We ran MACE-MPA-0 (machine-learned potential) on ordered Sc0.5In0.5N (No. 31) and found that its lowest optical phonon at the zone centre (negative if imaginary) is 93.69 cm⁻¹.
We ran DFT (PBE) on ordered SrHf0.5Zr0.5O3 (No. 87) (on the lattice of Sr2HfTiO6) and found that its theoretical band gap is 4.3 eV.
We ran rev-vdW-DF2 on Pt6GeSi2 (No. 174) and found that its density of states within about 0.2 eV of the Fermi level is 0.207 states/eV per atom.
We ran MACE-MPA-0 (machine-learned potential) on Co2NiSi6 (No. 139) (+2% uniaxial strain along [100]) and found that its lowest optical phonon at the zone centre (negative if imaginary) is 128.3 cm⁻¹.
When FeNi2ZnAl2 (No. 6) is calculated with PET-OMat-S (machine-learned potential), the formation energy is -0.4 eV/atom.
In experiments on FePt (P4/mmm), the volume is 13.80 Å³/atom (diffraction). We ran PET-OMat-S (machine-learned potential) on L10 FePt (P4/mmm) and found that its volume is 13 Å³/atom.
We ran WC on CoCu2 (No. 164) (at 4 GPa) and found that its magnetic moment is 0.5 μB/atom.
We ran TPSS on RuNiAl2 (No. 123) (+4.5% shear strain between [100] and [001]) and found that its density of states within about 0.2 eV of the Fermi level is 0.342 states/eV per atom and its mean Fermi velocity is 5.352 10⁵ m/s.
When B1 rubidium bromide (+2% biaxial strain in the (001) plane, other dimensions held) is calculated with r2SCAN meta-GGA, the electron effective mass is 0.38 m_e.
We ran DFT-LDA on SnAlS2F (P4/mmm) and found that its bulk modulus is 99 GPa.
We ran DFT (PBE) on NiAuIn2 (P2/m) (remark: doubtful: it includes the strain energy of another functional's geometry) and found that its formation energy is -0.2 eV/atom.
When GeSn2C2 (No. 44) (at 0.5 GPa) is calculated with rev-vdW-DF2, the lattice constant a is 2.984 Å, the lattice constant b is 3.000 Å, the lattice constant c is 38.91 Å, the density is 6.371 g/cm³, the mean distance to the nearest neighbour is 2.128 Å and the shortest distance from C to its first shell of neighbours is 1.698 Å.
We ran DFT (PBEsol) on LiAuSe (No. 194) and found that its lattice constant a is 4.354 Å, its lattice constant c is 7.109 Å, its density is 8.050 g/cm³ and its mean distance to the nearest neighbour is 2.702 Å.
As measured, GeS2 (P42/nmc) has a = 3.469, c = 10.975 Å (powder, Rietveld refinement). As measured, GeS2 (orthorhombic, Fdd2) has a density of 3.01 g/cm³ (298 K). We ran PBE+D3(BJ) on germanium disulfide (No. 137) and found that its lattice constant a is 3.483 Å, its lattice constant c is 10.81 Å, its density is 3.464 g/cm³, its mean distance to the nearest neighbour is 2.248 Å and its shortest distance from Ge to another atom is 2.248 Å.
We ran r2SCAN meta-GGA on CaTaO3 (No. 221) and found that its volume is 13 Å³/atom.
We ran DFT-LDA on YSi2TaO8 (I-4m2) (remark: doubtful: it includes the strain energy of another functional's geometry) and found that its formation energy is -3.3 eV/atom.
We ran DFT (PBE) on hafnium germanate (No. 113) and found that its theoretical band gap is 2.2 eV.
We ran optB88-vdW on RuPt (No. 187) (+3% biaxial strain in the (11-20) plane) and found that its volume is 15 Å³/atom.
We ran DFT (PBE) on Ta2W2Mo (No. 107) (+3% biaxial strain in the (001) plane) and found that its lattice constant a is 3.319 Å, its lattice constant c is 15.81 Å, its density is 15.73 g/cm³, its mean distance to the nearest neighbour is 2.808 Å, its shortest distance from Ta to its first shell of neighbours is 2.824 Å and its longest distance from Ta to its first shell of neighbours is 3.319 Å.
When MgPt3N3F3 (Pm) (-2% biaxial strain in the (001) plane) is calculated with DFT (PBE), the longest distance from Pt to its first shell of neighbours is 2.098 Å and the strain normal to the (001) plane is 0.953 %.
We ran GFN1-xTB (tight binding) on spinel zinc gallate (+1.2% uniaxial strain along [111]) and found that its volume is 12 Å³/atom.
We ran r2SCAN meta-GGA on AgCu2Al3 (No. 42) (+0.8% biaxial strain in the (001) plane) and found that its lattice constant a is 4.764 Å, its lattice constant b is 8.969 Å, its lattice constant c is 8.337 Å, its density is 5.890 g/cm³, its mean distance to the nearest neighbour is 2.511 Å and its shortest distance from Cu to its first shell of neighbours is 2.382 Å.
When CsRb2CrO3 (No. 198) is calculated with r2SCAN meta-GGA, the magnetic moment is 0.4 μB/atom.
We ran GFN1-xTB (tight binding) on ordered Si0.5Ge0.5 (No. 160) (+1% biaxial strain in the (11-20) plane, other dimensions held) and found that its theoretical smallest direct gap is 0.626 eV.